Simulation summary

DFT (PBEsol) predicts that Ti3Sn (Pm-3m) (-0.8% biaxial strain in the (001) plane) has a mean atomic volume of 17.4 Å3/atom.
PET-OMat-S (machine-learned potential) gives hexagonal-diamond Ge a mean atomic volume of 24.0 Å3/atom. Experimentally, Ge (Fd-3m) has a volume of 22.63 Å³/atom (diffraction).
SevenNet-l3i5 (machine-learned potential) gives rhombohedral ordered Sc0.2Al0.4Ga0.4N (R3m, rhombohedral) a mean atomic volume of 11.9 Å3/atom.
r2SCAN meta-GGA predicts that Ba2ScO3F (P4/nmm) (-2.4% uniaxial strain along [001]) has a mean atomic volume of 16.6 Å3/atom.
PET-OMat-S (machine-learned potential) gives orthorhombic BaZnO2 (Cmcm, orthorhombic) a mean atomic volume of 16.2 Å3/atom. Measurements on BaZnO2 (P3121) find a volume of 17.00 Å³/atom (diffraction).
r2SCAN+SOC gives LaYCd2 (Fm-3m) a mean atomic volume of 28.4 Å3/atom.
rVV10 predicts that rhombohedral SrBi2O4 (R-3m, rhombohedral) (+1.5% [11-20] uniaxial strain) has a mean atomic volume of 19.8 Å3/atom.
PBEsol+D3 predicts that cubic H (Pa-3, cubic) (at p = 2 GPa) (remark: doubtful: the pseudopotential, basis or grid may have caused an error) has a mean atomic volume of 6.4 Å3/atom.